cubic Mn<sub>3</sub>Al (space group Fm-3m); MACE-MPA-0 (machine-learned potential) (remark: not the ground state); volume: 11.9 Å³ per atom
orthorhombic YScAl<sub>2</sub>N<sub>4</sub> (space group Pmm2); PET-OMat-S (machine-learned potential); volume: 10.9 Å³ per atom
In2AlNP2 (space group P3m1); PBEsol; volume: 20.2 Å³ per atom
monoclinic InCu<sub>3</sub>O<sub>2</sub> (space group P2); PBE; volume: 16.2 Å³ per atom
InGaAl2S6 (space group No. 8); PET-OMat-S+D3(BJ) (machine-learned potential); volume: 19.9 Å³ per atom
monoclinic Co<sub>3</sub>Ni<sub>5</sub>Ge<sub>5</sub>Si<sub>3</sub> (space group Pm); r2SCAN; volume: 12.6 Å³ per atom
orthorhombic Ni<sub>2</sub>SiGe (space group Pmc2<sub>1</sub>); PBE; volume: 13.0 Å³ per atom
rhombohedral IrNiSi<sub>4</sub> (space group R-3m); r2SCAN; volume: 14.2 Å³ per atom
tetragonal CeSnO<sub>4</sub> (space group I4<sub>1</sub>/amd); PBE; volume: 15.5 Å³ per atom
trigonal Cd<sub>2</sub>SeTe (space group P3m1); PBEsol; volume: 31.1 Å³ per atom
SnSi2CGe2 (space group P3m1); LDA; volume: 18.9 Å³ per atom
BaCaZr2O6 (space group I-42m); r2SCAN; volume: 14.0 Å³ per atom
monoclinic Cd<sub>4</sub>STe<sub>3</sub> (space group Pm); PBE; volume: 33.0 Å³ per atom
orthorhombic AgAs<sub>2</sub> (space group Pnnm); PBE; volume: 23.1 Å³ per atom
MoP (space group P63/mmc); PBE; volume: 14.5 Å³ per atom [lab value: MoP (P-6m2): volume = 14.35 Å³/atom (diffraction)]
cubic gold (space group Fm-3m); revPBE; volume: 18.5 Å³ per atom [lab value: volume = 16.88 Å³/atom (293 K, diffraction)]
rhombohedral Mg<sub>4</sub>Zn<sub>3</sub>CdTe<sub>8</sub> (space group R3m); PBEsol; volume: 31.4 Å³ per atom
trigonal PbGeC<sub>2</sub> (space group P3m1); PBEsol; volume: 14.8 Å³ per atom
cubic PtInGa (space group F-43m); PBE; volume: 20.5 Å³ per atom
α-lithia; PET-OMat-S+D3(BJ) (machine-learned potential); volume: 7.7 Å³ per atom [lab value: volume = 8.22 Å³/atom (diffraction)]
Sn4Hf3GeN8 (space group Pm); PET-OMat-S (machine-learned potential); volume: 16.6 Å³ per atom
cubic europium monosulfide (space group Fm-3m); MACE-MPA-0 (machine-learned potential); volume: 25.1 Å³ per atom [lab value: volume = 26.58 Å³/atom (diffraction)]
monoclinic Sb<sub>4</sub>S<sub>3</sub>Te<sub>3</sub> (space group Cm); SevenNet-l3i5 (machine-learned potential); volume: 31.6 Å³ per atom
orthorhombic Hf<sub>2</sub>W<sub>3</sub>Ti<sub>3</sub>Si<sub>8</sub> (space group Pmm2); PET-MAD-S 1.6 (machine-learned potential) (remark: doubtful: it relaxed to a cell whose proportions differ from the given one's by over 8%); volume: 15.5 Å³ per atom